DFT results

| crystal | space group | system | lab value | functional | remark | result |
|---|---|---|---|---|---|---|
| CaMg2P2O8 | R-3 | - | - | SevenNet-0 (machine-learned potential) | - | second-order elastic constant C44 33.71 GPa; Poisson's ratio (Voigt–Reuss–Hill average) 0.256; aggregate compressional wave velocity VP 6.084 km s⁻¹; transverse acoustic velocity vT in polycrystalline form 3.483 km s⁻¹; Debye temperature (elastic) 514.4 K |
| MnAl2S2Se2 | P1 | - | - | r2SCAN | doubtful | electron effective mass m* 1.32 m_e |
| SbAsP6 | R3 | - | - | r2SCAN | doubtful | harmonic average of the effective mass of holes over crystal directions 0.612 m_e |
| C2H3AgClN | P21/m | at 4.5 GPa | - | HSE06+D3(BJ) | - | calculated band gap 4.1 eV |
| PtCu3Al4 | P4/mmm | - | - | r2SCAN | - | calculated band gap 0.0 eV |
| KAgCl2 | R-3m | - | - | PBEsol | - | formation energy -1.2 eV per atom |
| InGaP2 | R3m | - | InGaP2 (alloy, F-43m): highest zone-centre phonon = 372 cm⁻¹ (infrared transmission) | PBEsol | without LO-TO splitting | ω_max(Γ) 365 cm-1 |
| CsSrCO3F | P-6m2 | - | - | r2SCAN | - | volume 18 A^3/atom |
| AuSH | P-1 | - | - | r²SCAN+D3(BJ) | - | lowest Γ-point phonon frequency excluding acoustic modes (imaginary reported as negative) -25.12 cm-1 |
| wolframite-type NiWO4 | - | -1.5% biaxial strain in the (100) plane | unstrained NiWO4 (P2/c): ordered moment = 2.25 μB (single crystal, for Ni, single-crystal neutron diffraction) | PBEsol | not the ground state | max. atomic spin moment ms 1.522 μB; strain energy 4.202 meV/atom; half-trace of the in-plane stress tensor (compression negative) -4.330 GPa |
| TeSeO4 | Ima2 | - | - | PBEsol+D3(BJ) | doubtful: it includes the strain energy of another functional's geometry | formation energy -1.0 eV per atom |
| PdTeSe4 | P2/m | - | - | PBEsol+DMFT | - | largest long-lived d-shell local moment in the paramagnetic state 0.031 μB; maximum instantaneous local moment of a d shell 0.929 μB; mass enhancement factor 1.016 |
| La2Ru2SiGe | Imma | - | - | PET-OMAD-S (machine-learned potential) | - | Voigt–Reuss–Hill shear modulus 34.01 GPa; E_VRH 89.71 GPa; maximum zone-centre vibrational frequency of the computational cell 340.0 cm-1; E_mix (ref. LaRuGe and LaRuSi, both P4/nmm) -0.541 meV/atom; Poisson's ratio (Voigt–Reuss–Hill average) 0.319; aggregate compressional wave velocity VP 4.109 km s⁻¹ |
| La4Co3IrGe4 | I-42m | - | - | PBEsol | - | mean density of states in a window of roughly ±0.4 eV centred on EF 0.741 states/eV per atom; spin polarization near the Fermi level 10.31 %; Voigt–Reuss–Hill shear modulus 34.19 GPa; E_VRH 87.98 GPa; maximum zone-centre vibrational frequency of the computational cell 251.8 cm-1; max. atomic spin moment ms 0.604 μB |
| SnSi5C6 | P31m | - | - | HSE06 | doubtful: it includes the strain energy of another functional's geometry | formation energy -0.1 eV per atom |
| Ge3Bi2Se2Te4 | R3m | - | - | r²SCAN+rVV10 | - | volume 29 A^3/atom |